DFT results

1. ZnAlAsS (R3m, No. 160): WC CBM effective mass 0.16 m0
2. Cs2Cu2Cl2IBr (Amm2, No. 38): DFT (PBEsol) static dielectric constant κ 7.0
3. MgSc2ZrO6 (R3, No. 146): SevenNet-0 (machine-learned potential) wavenumber of the lowest-lying optical phonon at the Brillouin zone centre (negative if imaginary) 176.6 cm-1
4. GaAl2N2P (P3m1): HSE06 hybrid DFT DOS within ~0.2 eV of EF 0.038 states/eV per atom
5. Ga2TeSe (P-6m2), +2.4% uniaxial strain along [11-20]: PET-OMAD-S+D3(BJ) (machine-learned potential) cell volume per atom 25.6 Å^3/atom
6. IrSiSe (P21/c, No. 14): DFT (PBEsol) G_Hill 91.63 GPa, Hill Young's modulus EH 231.2 GPa, νH 0.262, polycrystalline P-wave velocity 5.403 km s⁻¹, aggregate shear-wave velocity VS 3.070 km s⁻¹
7. WB (I41/amd, No. 141), lattice parameters set to VB values: HISS DOS within ~0.2 eV of EF 0.199 states/eV per atom
8. LiMgPtSn (F-43m, No. 216): r2SCAN meta-GGA DOS within ~0.2 eV of EF 0.260 states/eV per atom, average band velocity magnitude at EF 10.14 10⁵ m/s, direction-averaged ωp 6.639 eV, ρ × λ (directional average) 11.89 10⁻¹⁶ Ω m²
9. Al4NP2Bi (Pmm2): PET-OMAD-S (machine-learned potential) (remark: without LO-TO splitting) top zone-centre optical mode 484 cm-1
10. Ti2N (P63/mmc, No. 194): DFT-LDA formation energy -1.15 eV/atom; vs observed: Ti2N (P42/mnm): formation enthalpy -397.4 kJ/mol (handbook value quoted as experimental)
11. Ga4AlSb5 (Imm2), +2.25% shear strain between [001] and [010]: r2SCAN meta-GGA calculated bandgap 0.58 eV; vs observed: Al0.2Ga0.8Sb (alloy, F-43m): band gap 0.94 eV (300 K, cast ingot, p-type 8.6e17 to 2.8e18 cm-3, optical)
12. Cd2ZnSeTe2 (I-4m2, No. 119): DFT-LDA cell volume per atom 28.9 Å^3/atom
13. ZnGa2Te4 (P-42m, No. 111), lattice parameters set to ZnAl2Te4 values: v2-sregTM calculated bandgap 0.94 eV; vs observed: unstrained ZnGa2Te4 (phase not stated): band gap 1.35 eV (298 K, structure uncertain)
14. AgGaGeSe4 (I-4, No. 82), lattice parameters set to AgGaSiSe4 values: HISS calculated Eg^dir 2.693 eV; vs observed: unstrained Ag0.5Ga0.5Ge0.5Se2 (alloy, I-42d): band gap 1.85 eV (optical absorption)
15. Pt7Ni2 (P-31m), at 7.5 GPa: HSEsol calculated bandgap 0.00 eV
16. AgCu2SbTe4 (I-42m, No. 121), under biaxial strain of +0.75% in the (110) plane: MACE-MPA-0 (machine-learned potential) E(ε) − E(0) 0.658 meV/atom, mean in-plane normal stress in the tension-positive convention 0.458 GPa
17. Y3MoO6 (R-3, No. 148): HSE06 hybrid DFT formation energy -3.22 eV/atom
18. TlHgRhI6 (P312, No. 149): DFT (PBEsol) formation energy -0.50 eV/atom
19. La3O4Br (P4/mmm, No. 123): r2SCAN meta-GGA formation energy -3.54 eV/atom
20. CsHgBrICl (P21/m): DFT (PBEsol) bulk modulus B 6 GPa
21. Cs2Al2P2S (C2/m): DFT (PBEsol) wavenumber of the lowest-lying optical phonon at the Brillouin zone centre (negative if imaginary) 51.92 cm-1, average electronic part of the relative permittivity 5.938, directionally averaged lattice thermal conductivity κL at 300 K 1.973 W m⁻¹ K⁻¹, lattice thermal conductivity (κxx + κyy + κzz)/3 at 300 K with one isotope per element 1.976 W m⁻¹ K⁻¹, n_avg (long-wavelength limit, mean over directions) 2.437
22. Sr3Sc2O7 (I4/mmm, No. 139), lattice parameters set to Ba3Sc2O7 values: DFT (PBEsol) (remark: without LO-TO splitting) top zone-centre optical mode 512 cm-1
23. SnPb4Se2Te3 (R3m, No. 160): r2SCAN meta-GGA formation energy -0.52 eV/atom
24. CoPdNi2 (R3m, No. 160): PET-OMat-S (machine-learned potential) G_Hill 80.25 GPa, Hill Young's modulus EH 210.8 GPa, elastic stiffness constant C11 312.3 GPa, elastic stiffness constant C12 142.0 GPa, elastic stiffness constant C13 113.0 GPa, elastic stiffness constant C33 334.1 GPa